* NbWMo2S8 (P-6m2, no. 187), at 0.5 gigapascals: r²SCAN+rVV10+SOC density of states within about 0.4 eV of the Fermi energy 0.182 states/eV per atom
* Sn2HfTiO6 (Fm-3m, no. 225): PBEsol calculated density 7.236 g/cm^3, mean nearest-neighbour distance 2.134 Å, lattice parameter a 8.010 Å, average of the 12 shortest interatomic distances from the Sn site 2.832 Å
* Co2Ru3Si10 (I4/mmm, no. 139): PBEsol density of states within about 0.4 eV of the Fermi energy 0.458 states/eV per atom
* TlGaSeTe (Fmmm, no. 69): PBE mean atomic volume 30 Å³ per atom
* CrMoN2 (P-3m1, no. 164), constrained to the WMoN2 lattice: PBE magnetization M 0.3 μB/atom
* Hf3VS8 (P-3m1, no. 164): LDA+U magnetization M 0.1 μB/atom
* TaNb2C3 (Immm, no. 71): PET-OMat-S (machine-learned potential) shear modulus (VRH average) 167.1 GPa, VRH-averaged elastic modulus E 421.5 GPa
* ZrSiO4 (I41/amd), +1.5% biaxial strain in the (100) plane: HSE06@PBE theoretical min. direct gap 6.939 eV
* TiNbGe2 (Amm2, no. 38): PBE electronic density of states at the Fermi level N(EF) 0.466 states/eV per atom, average Fermi velocity 5.477 10⁵ m/s
* TaCu5 (P6322, no. 182): r²SCAN calculated density 10.87 g/cm^3, mean nearest-neighbour distance 2.564 Å, lattice parameter a 4.512 Å, unit cell dimension c 8.641 Å, average of the 12 shortest interatomic distances from the Ta site 2.626 Å
* beta-Zn2V2O7 (C2/m), -1.2% uniaxial strain along [100]: LDA hole conductivity effective mass (directional harmonic mean) 2.597 m_0, E_strain 0.597 meV/atom, applied uniaxial stress (σ > 0 for tension) -1.420 GPa
* orthorhombic perovskite strontium zirconate (Pnma, no. 62): rigid-ion Morse (force field) mean atomic volume 14 Å³ per atom [experiment: volume = 13.79 Å³/atom (diffraction)]
* HfZrN2 (P-6m2, no. 187): RPBE (remark: doubtful: it includes the strain energy of another functional's geometry) formation enthalpy -1.5 eV/atom
* Ca2OsO4 (Cmce, no. 64): r²SCAN magnetization M 0.3 μB/atom
* In2GaSb3 (P3m1, no. 156): r²SCAN density of states within about 0.2 eV of the Fermi energy 0.028 states/eV per atom
* InAlPAs (Pmm2): PBEsol formation enthalpy -0.3 eV/atom